First-principles data

HSE predicts that cubic TaCr2Mn (space group F-43m, cubic) (remark: without LO-TO splitting) has a highest optical phonon frequency at Γ of 311 cm^-1.
PET-OMAD-S (machine-learned potential) gives Cr3Si-type Ti3Pt (remark: without LO-TO splitting) a highest optical phonon frequency at Γ of 311 cm^-1.
GGA-PBEsol gives cubic InN (at 2.5 gigapascals) (remark: without LO-TO splitting) a highest optical phonon frequency at Γ of 464 cm^-1. In the lab, InN (F-43m) shows a highest zone-centre phonon of 457 cm⁻¹ (film, Raman scattering).
r²SCAN predicts that trigonal Cs3ClBr2 (space group P-3m1, trigonal) (remark: without LO-TO splitting) has a highest optical phonon frequency at Γ of 124 cm^-1.
GGA-PBEsol predicts that monoclinic La6BiPSe4 (space group C2/m, monoclinic) (remark: without LO-TO splitting) has a highest optical phonon frequency at Γ of 239 cm^-1.
PET-OMat-S (machine-learned potential) gives LaCo2Sn2B (space group P4/mmm) (remark: without LO-TO splitting) a highest optical phonon frequency at Γ of 390 cm^-1.
PET-MAD-S 1.6 (machine-learned potential) predicts that Ag2AlGaSe2Te2 (space group C2) (remark: without LO-TO splitting) has a highest optical phonon frequency at Γ of 326 cm^-1.
PBEsol+D4+SOC gives Na2ThAs2 (space group P-3m1) (remark: without LO-TO splitting) a highest optical phonon frequency at Γ of 203 cm^-1.
r2SCAN+D3(BJ)-ATM predicts that orthorhombic ZnAlNO (space group Pmc2_1, orthorhombic) (remark: without LO-TO splitting) has a highest optical phonon frequency at Γ of 787 cm^-1.
rev-vdW-DF2 gives trigonal Zr3Se4Te2 (space group P-3m1, trigonal) (using the Sn3Se4Te2 cell parameters) (remark: doubtful: it relaxed to a cell whose proportions differ from the given one's by over 8%; without LO-TO splitting) a highest optical phonon frequency at Γ of 216 cm^-1.
r²SCAN gives CdSnS2 (space group C2/m) (remark: without LO-TO splitting) a highest optical phonon frequency at Γ of 246 cm^-1.
PET-OMat-S (machine-learned potential) predicts that monoclinic PtAl7 (space group C2/m, monoclinic) (remark: without LO-TO splitting) has a highest optical phonon frequency at Γ of 359 cm^-1.
rVV10 predicts that tetragonal HgPbS2 (space group P-4m2, tetragonal) (at 1.5 gigapascals) (remark: without LO-TO splitting) has a highest optical phonon frequency at Γ of 251 cm^-1.
r2SCAN+D3(BJ)-ATM predicts that K6OPo2 (space group P-3m1) (remark: without LO-TO splitting) has a highest optical phonon frequency at Γ of 294 cm^-1.
PET-OMat-S (machine-learned potential) predicts that tetragonal CaPt2BP (space group I4mm, tetragonal) (remark: without LO-TO splitting) has a highest optical phonon frequency at Γ of 519 cm^-1.
SG4 predicts that tetragonal Mg2ScPt3 (space group P4/mmm, tetragonal) (remark: without LO-TO splitting) has a highest optical phonon frequency at Γ of 354 cm^-1.